compound, symmetry, case, method, remark, result, experimental value
NbPt₂, "Immm, orthorhombic", "(010) face, d_slab = 4.0 Å", DFT-PBEsol, -, density of states within about 0.2 eV of the Fermi energy 0.741 states/eV per atom, -
wurtzite GaAs, "P6₃mc, hexagonal", "neutral As vacancy defect, 36-atom host supercell, As-rich regime", rSCAN, doubtful: it includes the strain energy of another functional's geometry, defect formation energy 3.72 eV, -
Sn₂SSe, -, 2D form, hybrid DFT (HSE06), doubtful, ionization energy 4.58 eV, -
Sr₂H₃NO₆, "P6̄2m, hexagonal", -, DFT-PBEsol, -, V/N 11.0 Å^3/atom, "volume = 11.20 Å³/atom (293 K, diffraction)"
Nb3Au2, -, "(001) film, about 8 Å thick, with Cd for the outermost Au", PW91, -, density of states within about 0.2 eV of the Fermi energy 0.922 states/eV per atom, -
In₃Ga₃S₂Se₄, "Cm, monoclinic", "2D form, thickness 1 layer", PBE+D3, -, conduction band minimum below the vacuum level 4.04 eV, -
In3Al2P4Sb, Cm, -, DFT-PBEsol, without LO-TO splitting, maximum zone-center phonon frequency (no LO-TO splitting) 415 cm^-1, -
Pt₃PdGe₂Si₂, "Pm, monoclinic", -, DFT-PBEsol, -, density of states within about 0.4 eV of the Fermi energy 0.266 states/eV per atom, -
NaSn₅, "P4̄2₁m, tetragonal", "In on the Na site, on 1 of 4 sublattice sites", DFT (r2SCAN), -, density of states within about 0.4 eV of the Fermi energy 0.218 states/eV per atom, -
SnSiO₄, "I4₁/amd, tetragonal", -, HSE06@PBE, -, calculated VBM–CBM gap 3.72 eV, -
SnGeSTe, R3m, "(11-20) surface, 6.2 Å film", DFT-PBE, doubtful: it includes the strain energy of another functional's geometry, γ_surf 0.29 J m-2, -
NbPS, "Immm, orthorhombic", "neutral Nb vacancy defect, 30 atoms/cell", DFT-PBEsol, -, density of states within about 0.4 eV of the Fermi energy 0.305 states/eV per atom, -
VGe₂Sb, "R3m, rhombohedral", "(112̄0) face, d_slab = 5.5 Å", DFT (LDA), -, density of states within about 0.2 eV of the Fermi energy 0.472 states/eV per atom, -
InGa₄As₅, "I4̄, tetragonal", -, DFT-PBE, doubtful: it includes the strain energy of another functional's geometry, formation energy -0.31 eV/atom, -
CdAl₂, "Immm, orthorhombic", "(100) face, d_slab = 13.0 Å", RPBE, -, E_vac − EF 3.61 eV, -
Cs₃BrI₂, "Cmmm, orthorhombic", -, DFT-PBEsol, -, reciprocal of the direction-averaged inverse hole effective mass 0.880 m_0; shear modulus (VRH average) 8.23 GPa; E_Hill 20.54 GPa, -
LaBC, I4mm, -, rev-vdW-DF2, -, density of states within about 0.4 eV of the Fermi energy 0.436 states/eV per atom, -
ferroelectric LiTaO₃, "R3c, rhombohedral", "(112̄0) face, d_slab = 10.3 Å", DFT-PBE, doubtful: it includes the strain energy of another functional's geometry, γ_surf 1.16 J m-2, -
CsNa₃O₂, "C2/m, monoclinic", -, DFT (LDA), doubtful, reciprocal of the direction-averaged inverse hole effective mass 4.308 m_0, -
HfSSe, "P3m1, trigonal", "2D form, thickness 1 layer", PBE+D3(BJ), -, ionization energy 5.73 eV, -
MoSeTe, "R3m, rhombohedral", "2D form, thickness 1 layer", DFT (LDA), doubtful, conduction band minimum below the vacuum level 3.60 eV, -
GeS, -, "neutral Ge vacancy defect in a sheet, 32-atom host supercell, Ge-rich regime", DFT-PBEsol, doubtful: it includes the strain energy of another functional's geometry, defect formation energy 1.70 eV, -
rock-salt RbF, "Fm3̄m, cubic", -, SevenNet-l3i5 (machine-learned potential), -, formation energy -2.71 eV/atom, formation enthalpy = -549.3 kJ/mol (298 K)
AlBN₂, "P3m1, trigonal", "(112̄0) face, d_slab = 5.7 Å", DFT (r2SCAN), -, conduction band minimum below the vacuum level 2.41 eV, -